First-principles data

With HSE12, we obtain for a freestanding sheet of TiPtSe₄ in C2/m (3 layers) a calculated direct band gap of 1.599 eV.
With HISS, we obtain for Pb₂CdSnTe₄ (11-20) in R3m (6.7 Å film) a calculated direct band gap of 0.790 eV.
With HSE, we obtain for In₄GaAsSb₄ (100) in I-4m2 (6.7 Å film) a calculated direct band gap of 0.845 eV.
With HSE, we obtain for MgHgSe₂ in Pna2₁ a calculated direct band gap of 1.710 eV.
Calculations on a freestanding sheet of InSiTe₃ in P-31m (2 layers) with HSE06+D3 yield a calculated direct band gap of 1.321 eV and a m_h* (harmonic average over directions) of 0.310 mₑ.
Calculations on HgZn₂S₂Se (11-20) in R3m (5.9 Å film) with HISS yield a calculated direct band gap of 3.038 eV.
Calculations on ZnGeN₂ (11-20) in R3m (6.4 Å film) with HSE yield a calculated direct band gap of 1.825 eV. In the lab, bulk ZnGeN2 (orthorhombic, Pna21) shows a band gap of 3.3 eV (direct).
With r2SCAN+rVV10, we obtain for C3NH5Br in P-1 a calculated direct band gap of 4.052 eV.
Calculations on a freestanding sheet of InSnSe₃ in P-31m (2 layers) with HSE06+D3 yield a calculated direct band gap of 1.579 eV.
With HSE, we obtain for HfTi₂GeO₈ (001) in Immm (9.8 Å film) a calculated direct band gap of 3.098 eV.
Calculations on Ga2TeSe in P63mc with HSE06+D3 yield a calculated direct band gap of 1.314 eV and a m_h* (harmonic average over directions) of 0.318 mₑ. In the lab, GaTe0.5Se0.5 (alloy, monoclinic, C2/m) shows a band gap of 1.8 eV (nanostructure, photoluminescence).
With GGA-PBEsol, we obtain for SnGeSi₄ (100) in I-4m2 (8.0 Å film, hydrogen-capped) a calculated direct band gap of 0.804 eV.